{"compound": "As3Co3NiS5", "space_group": "R3", "method": "r2SCAN", "E_form [eV atom⁻¹]": -0.42}
{"compound": "BiHgO3", "space_group": "R-3c", "system": "(01-14) surface", "method": "r2SCAN", "work function [eV]": 4.93}
{"compound": "O5Sc2Si", "space_group": "C2/c", "experimental value": "O5Sc2Si (monoclinic C2/c): refractive index = 1.86 (single crystal, greatest principal value)", "method": "HSE06, of the electrons alone, at long wavelengths", "n_max − n_min": 0.035, "RI": 1.811}
{"compound": "SnTa8(10-11) surface", "space_group": "R-3", "method": "r2SCAN", "remark": "on the Ta side of (10−11), next to Ta", "H2O dissociation barrier relative to the adsorbed molecule at the r2SCAN level [eV]": 0.34, "energy of the H2O dissociation transition state with the r2SCAN functional [eV]": -0.737, "r2SCAN dissociative adsorption energy of H2O (adjacent fragments) [eV]": -3.04}
{"compound": "Ag2Ba3S4", "space_group": "C2/m", "method": "r2SCAN", "high-frequency dielectric constant ε∞ (r2SCAN)": 5.62}
{"compound": "ZnNiO2", "space_group": "R-3m", "system": "temperature: 300", "method": "r²SCAN+U", "remark": "without scattering by spins", "maximum directional κL at 300 K from the r2SCAN+U phonon Boltzmann transport equation [W/mK]": 12.15, "r2SCAN+U BTE mean phonon thermal conductivity at 300 K neglecting phonon-isotope scattering [W/mK]": 12.37, "r2SCAN+U phonon thermal conductivity in the a direction at 300 K from Boltzmann transport theory [W/mK]": 12.09, "lattice contribution to the thermal conductivity along b at 300 K (Peierls–Boltzmann equation, r2SCAN with a Hubbard U correction) [W/mK]": 12.09, "c-axis lattice thermal conductivity at 300 K from the Boltzmann transport equation with r2SCAN+U [W/mK]": 12.15}
{"compound": "AgGaMg2Te4", "space_group": "I-42m", "method": "HSE06 with spin-orbit coupling", "overall uniaxial spin fraction at the valence band maximum in HSE06 [%]": 50, "CB-edge spin splitting Δc from HSE06 [meV]": 0.000, "coefficient of the k-linear term in the conduction-band-edge spin splitting calculated with HSE06 [eV Å]": 0.05, "relative weight of the Rashba component in the HSE06 conduction-band-edge spin texture [%]": 0.00, "proportion of conduction band edge spin polarization along one axis, HSE06 hybrid functional [%]": 50, "HSE06-calculated overall uniaxial share of spin polarisation at the conduction band edge [%]": 50}
{"compound": "W2N3", "space_group": "Cm", "method": "r2SCAN", "rigidity modulus [GPa]": 197, "E [GPa]": 481}
{"compound": "NY2", "space_group": "R-3m", "method": "r²SCAN+D4", "maximum on-site magnetic moment [μ_B]": 0.13, "saturation magnetisation μ_0M_s [T]": 0.00, "absolute value of the spin polarization at EF [%]": 0.00, "energy advantage of parallel spin alignment over the best alternative arrangement [meV per magnetic atom]": -14}
{"compound": "Cd2CuInS4", "space_group": "I-4", "method": "HSE06", "E_form [eV atom⁻¹]": -0.70}
{"compound": "CGa3N3Si(010) surface", "space_group": "Pmn2_1", "system": "against: TiO2", "method": "HSE06, as a correction to r²SCAN+rVV10", "ionization energy I from DFT-HSE06 [eV]": 6.13, "depth of the HSE06 conduction band minimum below the vacuum level [eV]": 2.47}
{"compound": "In7RhAs8S32", "space_group": "I-4", "method": "r²SCAN+rVV10", "E_form [eV atom⁻¹]": -0.27}
{"compound": "Co3Ga2La", "space_group": "P6/mmm", "method": "r2SCAN", "density [g/cc]": 8.11, "decomposition energy ΔEd (compound minus competing phases) [meV/atom]": 158, "cohesive energy Ec [eV atom⁻¹]": 4.22, "electronic density of states at the Fermi level N(EF) [per eV per atom]": 0.71}
{"compound": "Mn2Zr", "space_group": "R-3m", "experimental value": "Mn2Zr (P63/mmc): formation enthalpy = -66.6 kJ/mol (high-temperature drop calorimetry)", "method": "r2SCAN", "E_form [eV atom⁻¹]": -0.14}
{"compound": "N4Ti5", "space_group": "R-3m", "method": "r2SCAN", "remark": "the magnetic order is undecided", "maximum on-site magnetic moment [μ_B]": 0.17, "saturation magnetisation μ_0M_s [T]": 0.00, "absolute value of the spin polarization at EF [%]": 0.00, "energy advantage of parallel spin alignment over the best alternative arrangement [meV per magnetic atom]": -1}
{"compound": "HfMoMn", "space_group": "Imma", "method": "r2SCAN", "cell volume per atom [Å³/atom]": 16.5}
{"compound": "HfO4Sr2", "space_group": "P4_2/ncm", "system": "lutetium substituting for hafnium", "method": "r²SCAN, against HSE06's band edges", "acceptor energy level EA measured from the top of the valence band [eV]": 1.49, "trap depth of the deepest defect level, relative to the nearest band edge [eV]": 1.49}
{"compound": "TiTa6W5", "space_group": "Immm", "system": "(123) surface", "method": "r²SCAN+rVV10", "work function [eV]": 4.92}
{"compound": "Al8NSb7", "space_group": "F-43m", "method": "r2SCAN", "lowest antisite pair formation energy [eV]": 1.18}
{"compound": "CoNiZr(100) surface", "space_group": "Imma", "method": "r2SCAN", "γ_surf [J/m^2]": 2.35}
{"compound": "Cd4Cu7Ge", "space_group": "P-1", "method": "r2SCAN", "E_form [eV atom⁻¹]": 0.10}
{"compound": "Mg8In", "space_group": "I4/mmm", "method": "r2SCAN", "E_form [eV atom⁻¹]": -0.04}
{"compound": "La36O72TaW5", "space_group": "P-1", "method": "r2SCAN", "E_form [eV atom⁻¹]": -3.51}
{"compound": "CdMgO4Pb", "space_group": "Imma", "method": "HSE06", "calculated smallest direct gap [eV]": 2.03}
{"compound": "moncheite (PtTe2)", "system": "(0001) face", "method": "BEEF-vdW, on RPBE's structures", "E_ads(O) from BEEF-vdW [eV]": 2.10, "OOH adsorption energy (BEEF-vdW) [eV]": 4.22, "BEEF-vdW adsorption energy difference E_ads(O) − E_ads(OOH) [eV]": -2.13}
{"compound": "CdN2Si(010) surface", "space_group": "Pmc2_1", "method": "r2SCAN", "γ_surf [J/m^2]": 1.25}
{"compound": "CuTiW", "space_group": "P4/nmm", "method": "r2SCAN", "surface energy of the most stable facet and termination [J/m^2]": 2.08}
{"compound": "As2OSc4(101) surface", "space_group": "I4/mmm", "method": "r²SCAN+rVV10", "work function [eV]": 3.01}
{"compound": "B4Be3Li6O12", "space_group": "P-1", "method": "r2SCAN", "rigidity modulus [GPa]": 56, "E [GPa]": 142}
{"compound": "F6LiSb(100) surface", "space_group": "Fm-3m", "system": "atoms: as cut", "method": "r²SCAN+rVV10", "semilocal ionization energy [eV]": 10.79, "electron affinity at the semilocal level [eV]": 4.70}
{"compound": "BiInO2", "space_group": "R-3m", "method": "r²SCAN+rVV10", "rigidity modulus [GPa]": 41, "E [GPa]": 112}
{"compound": "Au4In3Sb(111) surface", "space_group": "Pmm2", "method": "BEEF-vdW, on RPBE's structures", "E_ads(H) from BEEF-vdW [eV]": 0.57, "CO adsorption energy (BEEF-vdW) [eV]": -0.06, "BEEF-vdW adsorption energy difference E_ads(H) − E_ads(CO) [eV]": 0.63}